Compound, Symmetry, Case, Method, Remark, Result, measured
chalcopyrite BCuSe2, -, -, r²SCAN+rVV10, -, formation energy -0.19 eV per atom, -
Ni2PdZr2, "Immm, No. 71", -, DFT-r2SCAN, -, formation energy -0.49 eV per atom, -
ordered Mg0.5Zn0.5TiO3, "R3, No. 146", -, r²SCANh, -, formation energy -2.98 eV per atom, -
magnesium carbodiimide (MgCN2), "R-3m, No. 166", "temperature: 300, grain: 20, mass of: Mg, mass: 112.4", "Boltzmann equation in the hybrid HSE06, with Mg's mass set to 112.4", -, "mean lattice thermal conductivity at 300 K by the Boltzmann equation in HSE06, with one element's mass changed 10.09 W/(m K); lattice thermal conductivity in its best direction at 300 K by the Boltzmann equation in HSE06, with one element's mass changed 14.29 W/(m K); lattice thermal conductivity in its worst direction at 300 K by the Boltzmann equation in HSE06, with one element's mass changed 8.00 W/(m K); ratio of the best direction's lattice thermal conductivity to the worst's at 300 K by the Boltzmann equation in HSE06, with one element's mass changed 1.79; mean lattice thermal conductivity with one isotope of each element at 300 K by the Boltzmann equation in HSE06, with one element's mass changed 10.37 W/(m K); mean width of the phonons, as a share of their frequency, at 300 K by the Boltzmann equation in HSE06, with one element's mass changed 2.76 %", -
F6HgNa3(2-1-16) slab, "R3, No. 146", -, r²SCAN+rVV10, -, surface energy 0.44 J/m², -
NaHf3S6, C2/m, "wavelength: 633, thickness: 10", "r²SCAN+rVV10, for the best-conducting or the mean polarisation", -, energy of the lowest plasmon for the best-conducting or the mean polarisation 1.25 eV; photon energy at which transitions between bands give an ε2 of 1 for the best-conducting or the mean polarisation 2.53 eV, -
A15 niobium stannide, "Pm-3n, No. 223", -, DFT-r2SCAN, the magnetic order is undecided, largest atomic moment 0.10 μB; magnetisation 0.08 T; size of the spin polarisation at Fermi level 19 %; lead of parallel spins over the best other order 2 meV per magnetic atom, -
CHf2Zn, "Cmcm, No. 63", -, "the bands' velocities (r²SCAN, with PBEsol's spin-orbit correction)", -, "plasma energy in r2SCAN, with any correction for spin-orbit coupling 3.68 eV", -
MgZr2O5, Cmcm, -, DFT-r2SCAN, -, shear modulus 63 GPa; Young's modulus 166 GPa, -
NbW2Mo8, C2/m, (40-3) surface, DFT-r2SCAN, -, work function 4.53 eV, -
tricesium monoxide (Cs3O), "P63/mcm, No. 193", -, DFT-r2SCAN, -, field gradient Vzz at O -1.52 10²¹ V/m²; asymmetry η of the gradient at O 0.00; quadrupole coupling of ¹⁷O 0.94 MHz, -
O11Te4Y2, "C2/c, No. 15", "gap: HSE06, wavelength: 589, thickness: 500", "r²SCAN with independent particles and HSE06's gap, at 589 nm", -, "refractive index at 589 nm, if that lies below the direct gap 2.11; birefringence at 589 nm, if that lies below the direct gap 0.256", -
Re2Ta2W3, "I4/mmm, No. 139", -, DFT-PBEsol, -, bulk modulus 310 GPa, -
InTi3Se6, Cm, -, r²SCAN+rVV10, -, formation energy -1.17 eV per atom, -
Sr2IrGa, Amm2, -, DFT-r2SCAN, -, density 6.40 g/cm³; energy above competing phases 54 meV/atom; cohesive energy 3.84 eV/atom; states at Fermi level 0.39 per eV per atom, -
In4Sb3P, I-42m, -, r²SCAN+rVV10, -, formation energy -0.22 eV per atom, -
Ba2F2Fe2OS2, "I4/mmm, No. 139", -, Boltzmann equation in r²SCAN, without scattering by spins, ratio of the best direction's lattice thermal conductivity to the worst's at 300 K by the Boltzmann equation in r2SCAN 1.93; lattice thermal conductivity in its worst direction at 300 K by the Boltzmann equation in r2SCAN 2.01 W/(m K); mean lattice thermal conductivity in r2SCAN at 300 K 3.26 W/(m K), -
half-Heusler AsIrZr, -, -, DFT-r2SCAN, -, formation energy -1.06 eV per atom, -
SrCa3Cu, P21/m, -, DFT-r2SCAN, -, volume 38.8 Å³ per atom, -
Fe6GeRh, "P4/mmm, No. 123", -, DFT-r2SCAN, -, ratio of the second-greatest to the greatest of the three principal plasma energies 0.98; share of sunlight that a flat surface absorbs 36 %; transmittance of daylight through a film 10 nm thick 22 %; plasmonic quality −ε1/ε2 at 633 nm 0.33; reflectance at 633 nm 63 %; contrast of the reflectance between polarisations at 633 nm 1 points, -
GeSc2Se4, "C2/m, No. 12", -, r²SCAN+rVV10, -, volume 24.1 Å³ per atom, -
potassium nitrite (KNO2), "P21/c, No. 14", -, DFT-r2SCAN, -, volume 17.6 Å³ per atom, KNO2 (Cm): volume = 18.41 Å³/atom (diffraction)
ZrAuCd, P63/mmc, -, DFT-r2SCAN, -, phonon-limited resistivity at 300 K 32.1 μΩ cm, -
BC2Sc2, "I4/mmm, No. 139", -, DFT-r2SCAN, -, formation energy -0.70 eV per atom, -